First-principles data

Task: estimate the PBE0 result for CrP4 (space group C2/c).
Answer: a 5.174 Å, b lattice parameter 10.883 Å, c-axis lattice parameter 5.992 Å and unit-cell angle β 111.72 degrees
Measurements on it find a = 5.191, b = 10.76, c = 5.771 Å (on the paper's own axes).

Q: What does HSEsol give for LaCuOS (space group P4/nmm)?
A: The theoretical min. direct gap is 2.84 eV.
In experiments on it, the band gap is 3.1 eV (ZrCuSiAs type, direct).

Task: estimate the B3LYP result for CeVO4 (space group I41/amd).
Answer: ΔEf -3.36 eV/atom

Task: estimate the RPA result for Hf3Ge2 (space group P4/mbm) (on the r2SCAN structure).
Answer: ΔEf -0.70 eV/atom

Q: What does PBE+D3 give for β-Cs2SO4?
A: The ΔEf is -1.95 eV/atom.
As measured, it has a formation enthalpy of -339.4 kcal/mol (298 K).

Task: estimate the LAK result for Rb4Ge(P2S6)2 (space group C2/c).
Answer: theoretical bandgap 2.64 eV
In experiments on Rb4Ge(P2S6)2 (monoclinic), the band gap is 3.0 eV.

Q: What does r2SCAN+rVV10 give for orthorhombic perovskite BaZrS3?
A: The ΔEf is -2.16 eV/atom.

Task: estimate the HSE06+D3 result for OsO4 (space group C2/c).
Answer: a 9.321 Å, b lattice parameter 4.482 Å, c-axis lattice parameter 8.576 Å and unit-cell angle β 116.65 degrees

Q: What does GGA-PBEsol give for c-Si (remark: of the electrons alone, at long wavelengths)?
A: The refractive index (RI) is 3.65 and the birefringence is 0.000.
Experimentally, it has a refractive index of 3.4 (diamond, 300 K).

Q: What does HSE give for P2Se5 (space group P21/c)?
A: The ΔEf is -0.05 eV/atom.

Q: What does revPBE give for Ruddlesden-Popper Sr2TiO4 (space group I4/mmm) (remark: of the electrons alone, at long wavelengths)?
A: The refractive index (RI) is 2.22 and the birefringence is 0.0719.

Task: estimate the GGA-PBEsol result for 1T-PtS2 (space group P-3m1).
Answer: a 3.572 Å and c-axis lattice parameter 4.768 Å
In experiments on it, a = 3.537 Å (CdI2 type).

Task: estimate the rev-vdW-DF2 result for Nb2C (space group Pnma).
Answer: atomic volume 14.0 A^3/atom

Task: estimate the rev-vdW-DF2 result for C14 TiCr2 (space group P63/mmc).
Answer: atomic volume 13.2 A^3/atom
When it is measured, the volume is 14.05 Å³/atom (diffraction).

Task: estimate the optB86b-vdW result for CsCl-type TlBr (space group Pm-3m).
Answer: transverse optical phonon frequency at the Γ point 43.6 cm^-1
Measurements on it find a zone-centre TO phonon of 43 cm⁻¹ (infrared reflectivity oscillator fit).

Q: What does LAK give for sillenite Bi12SiO20?
A: The atomic volume is 16.6 A^3/atom.
In the lab, Bi12SiO20 (I23) shows a volume of 15.63 Å³/atom (diffraction).